Calculated properties

Formula; Space group; System; Functional; Remark; Result; observed
B1 KF; -; (001) in-plane biaxial strain of +1.6%; GW (G0W0@LDA); -; computed energy band gap 10.03 eV; unstrained KF (Fm-3m): band gap 10.9 eV
CuSe; P4/nmm; +0.8% biaxial strain in the (001) plane; PBE+D3(BJ); -; "D(E) averaged from about 0.2 eV below to about 0.2 eV above EF 0.693 states/eV per atom; E_strained − E_unstrained 0.455 meV/atom; average in-plane stress (σxx + σyy)/2 (tensile > 0) 0.728 GPa"; -
tetragonal NbRu; -; uniaxial strain ∥ [110]: +1%, transverse dimensions constant; DFT-PBEsol; -; "mean nearest-neighbour distance 2.724 Å; d_min(Ru–first shell) 2.724 Å; maximum first-shell Ru–neighbour separation r_max 3.367 Å"; -
CrTi6C4Al; P-6m2; -; DFT-PBE; -; atomic volume 12.5 Å3/atom; -
Ruddlesden–Popper Sr3V2O7; I4/mmm; -; revPBE; -; D(E) averaged from about 0.4 eV below to about 0.4 eV above EF 0.339 states/eV per atom; -
Ta3NbO10; Pm; +1% uniaxial strain along [010]; MACE-MPA-0 (machine-learned potential); doubtful; "E_strained − E_unstrained 2.679 meV/atom; uniaxial tensile stress (negative in compression) 5.929 GPa"; -
orthorhombic HfTiO4; Pmmm; -1.5% axial strain in the [010] direction; PBE0; -; computed min. direct gap 4.217 eV; -
monoclinic HfSiC2; Cm; (001) in-plane biaxial strain of -2%; DFT (LDA); -; atomic volume 11.4 Å3/atom; -